{"formula": "SnAu3", "sg": "Fm-3m, cubic", "xc": "MACE-MPA-0 (machine-learned potential)", "remark": "without LO-TO splitting", "highest-frequency Γ mode without LO–TO splitting [cm⁻¹]": 91}
{"formula": "MgCdZn2Se4", "sg": "I-42m", "xc": "MACE-MPA-0 (machine-learned potential)", "remark": "without LO-TO splitting", "highest-frequency Γ mode without LO–TO splitting [cm⁻¹]": 274}
{"formula": "PbTe", "sg": "P6_3mc, hexagonal", "case": "fixed HgTe cell", "xc": "MACE-MPA-0 (machine-learned potential)", "remark": "without LO-TO splitting", "highest-frequency Γ mode without LO–TO splitting [cm⁻¹]": 158, "lab value": "unstrained PbTe (Fm-3m): highest zone-centre phonon 31.7 cm⁻¹ (a transverse optical mode, at 300 K)"}
{"formula": "CdPt8", "sg": "I4/mmm, tetragonal", "xc": "GFN1-xTB (tight binding)", "remark": "without LO-TO splitting", "highest-frequency Γ mode without LO–TO splitting [cm⁻¹]": 133}
{"formula": "MoTi3Si4", "sg": "Pmmm, orthorhombic", "xc": "PET-MAD-S 1.6 (machine-learned potential)", "remark": "without LO-TO splitting", "highest-frequency Γ mode without LO–TO splitting [cm⁻¹]": 423}
{"formula": "FePdAl2", "sg": "P4/mmm", "case": "on the lattice of FeNiAl2", "xc": "HSE12s", "remark": "without LO-TO splitting", "highest-frequency Γ mode without LO–TO splitting [cm⁻¹]": 525}
{"formula": "Ag3NiIr2", "sg": "C2/m, monoclinic", "xc": "MACE-MPA-0 (machine-learned potential)", "remark": "without LO-TO splitting", "highest-frequency Γ mode without LO–TO splitting [cm⁻¹]": 203}
{"formula": "CuAuLaCa", "sg": "F-43m, cubic", "xc": "PET-OMAD-S (machine-learned potential)", "remark": "without LO-TO splitting", "highest-frequency Γ mode without LO–TO splitting [cm⁻¹]": 170}
{"formula": "ordered Hg0.5Zn0.5Se0.25Te0.75", "sg": "P-4m2, tetragonal", "xc": "MACE-MPA-0 (machine-learned potential)", "remark": "without LO-TO splitting", "highest-frequency Γ mode without LO–TO splitting [cm⁻¹]": 180}
{"formula": "Ba5AuZn4", "sg": "P4/mmm", "xc": "HSE06 hybrid DFT", "remark": "without LO-TO splitting", "highest-frequency Γ mode without LO–TO splitting [cm⁻¹]": 97}
{"formula": "In2Zr5Ge", "sg": "I4/mmm, tetragonal", "xc": "PET-OMat-S (machine-learned potential)", "remark": "without LO-TO splitting", "highest-frequency Γ mode without LO–TO splitting [cm⁻¹]": 210}
{"formula": "Ga4Pd2Sc3", "sg": "P-6, hexagonal", "xc": "PET-OMAD-S (machine-learned potential)", "remark": "without LO-TO splitting", "highest-frequency Γ mode without LO–TO splitting [cm⁻¹]": 270}